Computed values

* GeSi11 (P-4m2): PET-OMat-S (machine-learned potential) GH 59.08 GPa, isotropic Young's modulus in the Voigt–Reuss–Hill (VRH) scheme 143.8 GPa, single-crystal elastic constant C11 172.7 GPa, single-crystal elastic constant C12 27.54 GPa, single-crystal elastic constant C13 54.33 GPa, single-crystal elastic constant C33 144.0 GPa
* zinc-blende GaP (F-43m): PET-OMAD-S (machine-learned potential) GH 45.04 GPa, isotropic Young's modulus in the Voigt–Reuss–Hill (VRH) scheme 113.4 GPa, single-crystal elastic constant C11 119.0 GPa, single-crystal elastic constant C12 58.17 GPa, single-crystal elastic constant C44 58.58 GPa, maximum phonon frequency at Γ (simulation cell) 355.4 cm⁻¹; vs measured: shear modulus = 55.3 GPa (isotropic average of measured elastic constants), Young's modulus = 142 GPa, C11 = 141.2 GPa (zincblende, single crystal, 300 K, n-type, 1-8e16 cm-3), C12 = 62.03 GPa (zinc blende, 300 K), C44 = 70.5 GPa (cubic, single crystal)
* Mg3Cd5Hg2S2Se8 (Pm): PET-OMAD-S (machine-learned potential) GH 13.75 GPa, isotropic Young's modulus in the Voigt–Reuss–Hill (VRH) scheme 37.83 GPa, maximum phonon frequency at Γ (simulation cell) 339.1 cm⁻¹, mixing energy relative to Cd4HgSSe4 and Mg4HgSSe4 in the R3m structure 5.630 meV atom⁻¹, Poisson's ratio (Hill) 0.376, polycrystalline longitudinal sound velocity 3.596 km s⁻¹
* CuAu-ordered InGaSb2 (P-4m2): PBE+D3(BJ) (remark: doubtful) GH 21.14 GPa, isotropic Young's modulus in the Voigt–Reuss–Hill (VRH) scheme 54.84 GPa, single-crystal elastic constant C11 74.04 GPa, single-crystal elastic constant C12 26.22 GPa, single-crystal elastic constant C13 34.11 GPa, single-crystal elastic constant C33 67.92 GPa
* ZrSn3Si4S2O14 (Pm): MACE-MPA-0 (machine-learned potential) GH 36.92 GPa, isotropic Young's modulus in the Voigt–Reuss–Hill (VRH) scheme 96.50 GPa, maximum phonon frequency at Γ (simulation cell) 989.6 cm⁻¹, mixing energy relative to Zr2Si2SO7 and Sn2Si2SO7 in the Cm structure -6.092 meV atom⁻¹, Poisson's ratio (Hill) 0.307, polycrystalline longitudinal sound velocity 5.479 km s⁻¹
* Zr3ScInGa (P3m1): MACE-MPA-0 (machine-learned potential) GH 45.88 GPa, isotropic Young's modulus in the Voigt–Reuss–Hill (VRH) scheme 118.2 GPa, maximum phonon frequency at Γ (simulation cell) 211.5 cm⁻¹, mixing energy relative to Sc4InGa and Zr4InGa in the P-6m2 structure 25.72 meV atom⁻¹
* HfTiSi4 (Amm2): PET-MAD-S 1.6 (machine-learned potential) GH 96.13 GPa, isotropic Young's modulus in the Voigt–Reuss–Hill (VRH) scheme 231.5 GPa
* Cd4HgTe5 (Imm2): DFT-PBE GH 13.17 GPa, isotropic Young's modulus in the Voigt–Reuss–Hill (VRH) scheme 35.04 GPa
* Fe5Ni (R-3m): MEAM (force field) GH 25.85 GPa, isotropic Young's modulus in the Voigt–Reuss–Hill (VRH) scheme 73.01 GPa, single-crystal elastic constant C11 176.6 GPa, single-crystal elastic constant C12 118.3 GPa, single-crystal elastic constant C13 119.1 GPa, single-crystal elastic constant C33 180.2 GPa
* Ga4TeSeS2 (P3m1): PBE+D3(BJ) GH 20.54 GPa, isotropic Young's modulus in the Voigt–Reuss–Hill (VRH) scheme 50.75 GPa, maximum phonon frequency at Γ (simulation cell) 333.5 cm⁻¹, mixing energy relative to Ga2SeS and Ga2TeS in the P-6m2 structure 7.914 meV atom⁻¹, Poisson's ratio (Hill) 0.235
* CuAu-ordered GaSb0.5As0.5: DFT-PBEsol GH 35.20 GPa, isotropic Young's modulus in the Voigt–Reuss–Hill (VRH) scheme 88.25 GPa, mixing energy relative to GaAs and GaSb in the F-43m structure 31.09 meV atom⁻¹, polycrystalline longitudinal sound velocity 4.420 km s⁻¹, polycrystalline transverse sound velocity 2.540 km s⁻¹, Debye temperature from elastic constants 285.1 K
* MnFe6 (C2/m): MEAM (force field) GH 42.91 GPa, isotropic Young's modulus in the Voigt–Reuss–Hill (VRH) scheme 118.5 GPa, Poisson's ratio (Hill) 0.380, polycrystalline longitudinal sound velocity 5.338 km s⁻¹, polycrystalline transverse sound velocity 2.345 km s⁻¹, Debye temperature from elastic constants 345.7 K
* PbSi2N4 (Pm): GFN1-xTB (tight binding) GH 56.93 GPa, isotropic Young's modulus in the Voigt–Reuss–Hill (VRH) scheme 148.0 GPa, maximum phonon frequency at Γ (simulation cell) 859.7 cm⁻¹
* TiNiSi4 (R-3m): SevenNet-l3i5 (machine-learned potential) GH 34.97 GPa, isotropic Young's modulus in the Voigt–Reuss–Hill (VRH) scheme 95.20 GPa, single-crystal elastic constant C11 134.4 GPa, single-crystal elastic constant C12 98.04 GPa, single-crystal elastic constant C13 89.88 GPa, single-crystal elastic constant C33 225.8 GPa
* Ga4PAs2Sb (Pmm2): GFN1-xTB (tight binding) GH 29.73 GPa, isotropic Young's modulus in the Voigt–Reuss–Hill (VRH) scheme 76.46 GPa, maximum phonon frequency at Γ (simulation cell) 301.1 cm⁻¹, Poisson's ratio (Hill) 0.286, empirically estimated Vickers hardness 4.490 GPa, polycrystalline longitudinal sound velocity 4.508 km s⁻¹
* ZnCdHg2S3Se (Pmm2): PET-MAD-S 1.6 (machine-learned potential) GH 17.44 GPa, isotropic Young's modulus in the Voigt–Reuss–Hill (VRH) scheme 47.49 GPa, maximum phonon frequency at Γ (simulation cell) 298.2 cm⁻¹, mixing energy relative to Cd2Hg2S3Se and Zn2Hg2S3Se in the Pmm2 structure 2.530 meV atom⁻¹, Poisson's ratio (Hill) 0.361, polycrystalline longitudinal sound velocity 3.576 km s⁻¹